Simulation summary

FeTa2Se6 (P-31m) by HSE06 → calculated band gap 0.30 eV
SrCeAlO4 (I4mm) by HSE06 → calculated band gap 2.87 eV
KAgF2 (Fd-3m) by HSE06 → calculated band gap 3.73 eV
KTaSe3 (Pnma) by HSE06 → calculated band gap 0.00 eV
Mg8Ti3SiO16 (P-4m2) by r2SCAN → calculated band gap 4.78 eV
Hf2ZrAlN (Cmcm) by r2SCAN → calculated band gap 0.00 eV
RhIn3 (P42/mnm) by HSE06 → calculated band gap 0.00 eV
YNiAl4Ge2 (R-3m) by r2SCAN → calculated band gap 0.00 eV
AlSi2O5(OH) (P-1), start: r²SCAN by GW (G0W0 from r2SCAN) → calculated band gap 9.43 eV
YFe2P2 (I4/mmm) by r2SCAN → calculated band gap 0.00 eV
CsClO4·H2O (P21) by HSE06 → calculated band gap 7.59 eV
RuPdP (P4/nmm) by r2SCAN → calculated band gap 0.00 eV
TlPaF6 (P2/m) by r2SCAN → calculated band gap 3.37 eV
RbClO3 (rubidium chlorate) (R3m) by r2SCAN0 → calculated band gap 8.15 eV
orthorhombic calcium manganite by HSE06 → calculated band gap 2.59 eV; vs lab value: optical gap = 1.55 eV (at room temperature, from the onset of optical conductivity)
Na4CO4 (I-42m) by PBE → calculated band gap 2.44 eV